Formula	System	Theory	Atomic volume [Å³/atom]	measured
Cu3Au-type ZrIr$_3$	(001) plane strained biaxially by +3%	revPBE	16	unstrained ZrIr3 (Pm-3m): volume = 15.29 Å³/atom (diffraction)